Calculated properties

Formula; Symmetry; System; Method; Remark; Result; measured
HfNbZrTiO8; I-4, no. 82; ε_biax = +1.2% in the (001) plane; GGA-PBE; -; out-of-plane strain normal to (001) -0.770 %; -
MgGeN2; R3m, no. 160; -; GGA-PBEsol; -; theoretical bandgap energy 0.20 eV; MgGeN2 (Pna21): band gap 4.28 eV (film, optical transmittance)
HfNb3Si4; Pm, no. 6; -; LAK; -; electronic density of states near the Fermi level (within about 0.2 eV) 0.447 states/eV per atom; -
TaWMoP3; P3m1, no. 156; -; GGA-PBEsol; -; "electronic density of states near the Fermi level (within about 0.2 eV) 0.430 states/eV per atom; intraband plasma frequency ωp (isotropic average) 4.560 eV; Drude ħω_p (ab-plane component) 4.207 eV; intraband plasma frequency ωp (E ∥ c) 5.195 eV; direction-averaged ρλ 12.78 10⁻¹⁶ Ω m²; product of resistivity and electron mean free path in the ab plane 14.06 10⁻¹⁶ Ω m²"; -
FeBr2; -; two-dimensional structure; MS2; -; formation energy from the elements -0.58 eV atom⁻¹; -
ZrMoN2; P-6m2; -; SCAN; -; formation energy from the elements -1.03 eV atom⁻¹; -
HfSiC2; P3m1, no. 156; -; r²SCAN; doubtful: it includes the strain energy of another functional's geometry; formation energy from the elements -0.19 eV atom⁻¹; -
In4SbBi3; Pmma, no. 51; Pmma atomic arrangement with 50% mixed pairs; r²SCAN; doubtful: it relaxed to a cell whose proportions differ from the given one's by over 8%; formation energy from the elements -0.02 eV atom⁻¹; -
ZnNi3O4; R-3m; -; GGA-PBEsol; -; formation energy from the elements -0.85 eV atom⁻¹; -
Zr4In2BO; P-3m1, no. 164; at 2 gigapascals; GGA-PBEsol; -; "lattice constant a 3.373 Å; unit-cell parameter c 14.50 Å; density 7.224 g/cm^3; average nearest-neighbor distance 2.489 Å; minimum first-shell coordination distance d_min of In 3.066 Å; largest In–ligand distance in the first coordination shell 3.373 Å"; -
LuInGa2O6; R3; -; PBEsol+D3; -; theoretical minimum direct band gap 2.490 eV; -
Fe6PtGa; P4/mmm, no. 123; -; PET-OMat-S (machine-learned potential); -; elastic tensor component C44 94.31 GPa; -
InGaAlN3; Imm2, no. 44; ε_biax = +3.6% in the (001) plane; GGA-PBE; -; mean atomic volume 13.1 Å3/atom; -
BeMnAsCl; Cm; on the lattice of BeMnPCl; LDA; -; highest spin magnetic moment among all atomic sites 4.374 μB; -
Sc2Sb2S3Te3; Cm, no. 8; -; PET-OMat-S (machine-learned potential); -; "Voigt–Reuss–Hill shear modulus 8.09 GPa; E_VRH 21.33 GPa; Poisson's ratio (Voigt–Reuss–Hill average) 0.318; polycrystalline longitudinal elastic wave velocity vl 2.584 km/s; polycrystalline transverse sound velocity 1.335 km/s; Debye characteristic temperature from elastic data 143.7 K"; -
perovskite YScO3; -; -; SevenNet-0 (machine-learned potential); -; mean atomic volume 12.6 Å3/atom; -
CaPt2Cd; Fm-3m, no. 225; -; optB88-vdW; -; mean magnitude of the group velocity on the Fermi surface 6.609 10⁵ m/s; -
palmierite-type Sr3V2O8; -; ε_[0001] = +1.2%, uniaxial; r²SCAN; without LO-TO splitting; maximum zone-center phonon frequency (no LO-TO splitting) 890 cm⁻¹; -
trigonal Te; P3121; -; GGA-PBEsol; doubtful: the gap is so narrow that the bands may be crossed or inverted; theoretical bandgap energy 0.12 eV; band gap 0.34 eV (298 K)
CoNiF4; Cmmm, no. 65; ε_biax = +2.4% in the (001) plane; LDA+U; doubtful: the cell isn't fully relaxed; mean atomic volume 10.8 Å3/atom; -
ordered Ge0.75Si0.25; P63mc, no. 186; -2.4% (0001) biaxial strain, out-of-plane dimension fixed; GFN1-xTB (tight binding); -; lowest optical phonon frequency at Γ (imaginary shown as negative) 40.37 cm⁻¹; -
Pb2NbRuO6; P4/mmm; -; GGA-PBE; -; formation energy from the elements -1.54 eV atom⁻¹; -
cubic perovskite SrHfO3; -; -; PET-OMAD-S (machine-learned potential); -; bulk modulus 168 GPa; -
RuAl2; Fddd, no. 70; uniaxially strained by +2% along [100], zero transverse strain; GGA-PBEsol; -; lowest optical phonon frequency at Γ (imaginary shown as negative) 117.8 cm⁻¹; -
KCoO2; Cmme, no. 67; ε_biax = +2% in the (110) plane; GGA-PBEsol; doubtful; electron band mass 2.89 m_e; -
Cd4HgTe5; R3m; +1.6% biaxial strain in the (0001) plane; GGA-PBEsol; -; "lattice constant a 4.672 Å; unit-cell parameter c 55.47 Å; density 6.122 g/cm^3; average nearest-neighbor distance 2.820 Å; minimum first-shell coordination distance d_min of Cd 2.816 Å; largest Cd–ligand distance in the first coordination shell 2.836 Å"; -
ordered Cd0.5Zn0.5O; R-3m, no. 166; -; GGA-PBE; -; "density 7.361 g/cm^3; average nearest-neighbor distance 2.239 Å; lattice constant a 3.207 Å; unit-cell parameter c 15.94 Å; minimum Cd–neighbor distance d_min 2.368 Å"; -
Au2GaSb; Pmn21, no. 31; -; GGA-PBEsol; -; "density 12.22 g/cm^3; average nearest-neighbor distance 2.676 Å; lattice constant a 3.972 Å; b 6.826 Å; unit-cell parameter c 5.867 Å; mean distance between the Au site and its first-shell neighbors 2.891 Å"; -
WMoO6; Pm; +1% biaxial strain in the (001) plane; LDA; doubtful; directional harmonic mean hole mass ⟨1/mh*⟩⁻¹ 1.735 m_e; -
Ba6GeSnO2; P4/mmm; -; SevenNet-0 (machine-learned potential); -; formation energy from the elements -1.40 eV atom⁻¹; -
ordered W0.5Mo0.5Al5; P312, no. 149; ε_[11-20] = +1%, uniaxial; GGA-PBEsol; -; mean atomic volume 15.3 Å3/atom; -
Fe5Co4Ni; P4/mmm, no. 123; ε_biax = -1% in the (001) plane; GGA-PBEsol; -; mean atomic volume 10.9 Å3/atom; -